First-principles data

At the rev-vdW-DF2 level, HfSnS4 [C2/m] (-1.5% biaxial strain in the (100) plane) shows a DOS near EF (about ±0.2 eV) of 0.089 states/eV per atom, a strain energy Es of 4.744 meV atom⁻¹ and an average in-plane stress (σxx + σyy)/2 (tensile > 0) of -2.228 GPa.
According to r2SCAN, Hf₃Sb₂Sc [No. 115] has a DOS near EF (about ±0.2 eV) of 0.808 states/eV per atom.
According to mBEEF, AgCuRb₂Te₂ [No. 187] has a CBM effective mass of 0.10 mₑ.
According to HSE06, Ir₃Y₂Zr [No. 123] (remark: doubtful: it includes the strain energy of another functional's geometry) has a heat of formation of -0.99 eV/atom.
According to r2SCAN, C2H7N3O2 [P-1] (+2.4% biaxial strain in the (010) plane, other dimensions held) has a computed band gap Eg of 4.19 eV.
According to r2SCAN, Ba₃SeSi [No. 74] has a harmonic average of the effective mass of holes over crystal directions of 1.072 mₑ, a Hill shear modulus of 8.99 GPa, a VRH-averaged elastic modulus E of 24.10 GPa, a Poisson's ratio (Hill) of 0.341 and a longitudinal wave velocity of the polycrystalline aggregate of 3.066 km s⁻¹.
At the MS-PBEl level, AuGa₂PdZr₂ [No. 156] (P3m1 order with 25% unlike pairs) (remark: doubtful: it includes the strain energy of another functional's geometry) shows an E_rel (reference: P3̄m1 ordering, 25% unlike pairs) of -2.764 meV atom⁻¹.
At the r²SCAN+rVV10 level, HfMg₂O₆Sb [No. 146] (remark: doubtful: the average over energy may be far from the value at the Fermi level itself, and can even change the other way) shows a DOS near EF (about ±0.2 eV) of 0.426 states/eV per atom.
In experiments on O7P2Si (P21/c), the volume is 11.01 Å³/atom (diffraction). At the revTPSS level, O₇P₂Si [No. 176] shows an average volume per atom of 11.8 Å³ per atom.
At the LDA level, CaO₆Pb₂Ru [No. 148] shows a DOS near EF (about ±0.2 eV) of 0.513 states/eV per atom, a spin polarization around the Fermi energy of 14.04 % and a maximum local spin moment of 0.590 Bohr magnetons.
At the vdW-DF2 level, BIn₆P₂Sb₅ [No. 160] shows a computed band gap Eg of 0.00 eV.
At the r2SCAN level, PSnTe₂Y₄ [No. 10] (P2/m order with 46% unlike pairs) shows an average volume per atom of 28.1 Å³ per atom.
At the HSE06 level, K2NiF4-type Ca₂GeO₄ [No. 139] (+1% uniaxial strain along [110]) shows a computed Eg^dir of 5.580 eV, a strain energy Es of 0.716 meV atom⁻¹ and an applied uniaxial stress (σ > 0 for tension) of 2.178 GPa.
At the PBEsol level, Pt₅S [No. 12] shows a density of 18.21 g/cm^3, a nearest-neighbor distance averaged over all atoms of 2.415 Å, a lattice parameter along the a axis of 9.283 Å, a length of lattice vector b of 3.424 Å, a lattice constant c of 6.962 Å and a lattice angle β of the conventional cell of 123.9 °.
At the PBEsol level, GaN₂Sb [No. 166] (remark: without LO-TO splitting) shows a highest optical phonon frequency at Γ of 452 1/cm.
In experiments on unstrained OPb (α-OPb litharge, tetragonal, P4/nmm), the band gap is 1.92 eV. At the HISS level, alpha-OPb (+6.75% shear strain between [100] and [001]) shows a computed band gap Eg of 2.15 eV.
According to LAK, Fe₃Mo [No. 223] (on the lattice of CrFe3) (remark: doubtful) has a magnetic moment of 1.48 μ_B/atom.
According to PBEsol, Au₂F₄Li [No. 227] has an average volume per atom of 14.0 Å³ per atom.
At the r2SCAN level, Bi₂LiNbO₆ [No. 146] shows a CBM effective mass of 1.34 mₑ.
At the PET-OMat-S (machine-learned potential) level, BPt₂ [No. 58] shows a compression modulus of 226 GPa.
When Cu2ZnSiS4 (Pmn21) is measured, the volume is 18.26 Å³/atom (296 K, diffraction). According to PET-OMat-S (machine-learned potential), stannite Cu2ZnSiS4 [I-42m] has an average volume per atom of 18.3 Å³ per atom.
At the r2SCAN level, La₂Pt₅Si₂ [No. 123] (remark: doubtful) shows a DOS near EF (about ±0.2 eV) of 0.390 states/eV per atom.
At the LDA level, Pt₂Ta [No. 227] (remark: doubtful: it includes the strain energy of another functional's geometry) shows a heat of formation of -0.25 eV/atom.
At the r²SCANh level, ordered Mg₀.₂Cd₀.₄Hg₀.₄Te [No. 119] (-2% uniaxial strain along [001]) shows a computed band gap Eg of 1.03 eV.